DFT results

formula & symmetry & case & measured & functional & formation energy [eV atom⁻¹] \\
\hline
Fe5B3 & #140 & - & - & r2SCAN & -0.24 \\
NiPd2O3 & #12 & - & - & r2SCAN+U & -0.73 \\
RbPbCl3 & #160 & - & - & r2SCAN+rVV10 & -1.61 \\
MnFeSc2O6 & #11 & - & - & r2SCAN+U & -2.90 \\
Cu2MoO3 & #11 & NSP calculation & - & r2SCAN & -1.32 \\
Al4B6O15 & R3 & - & - & r2SCAN & -2.88 \\
AlTiN & #160 & - & - & r2SCAN & -1.26 \\
Pa6GaSi & #225 & - & - & r2SCAN & -0.25 \\
NiCuAuSe & #65 & - & - & r2SCAN+rVV10 & 0.00 \\
LaHf3As4 & #59 & - & - & r2SCAN+rVV10 & -1.26 \\
PdGaS3 & Pnnm & - & - & r2SCAN+rVV10 & -0.56 \\
Cu2O(SO4) & Fddd & - & Cu2O(SO4) (C2/m): formation enthalpy = -917 kJ/mol (powder, 298.15 K, HCl solution calorimetry) & r2SCAN+U & -1.16 \\
Y2Sc3Ni3 & #57 & - & - & r2SCAN & -0.32 \\
ScMoN2 & P3m1 & - & - & r2SCAN & -1.28 \\
Sr2Y2Se5 & #2 & - & - & r2SCAN & -2.27 \\
ZnSc2CrO6 & P-1 & - & - & r2SCAN+U & -2.87 \\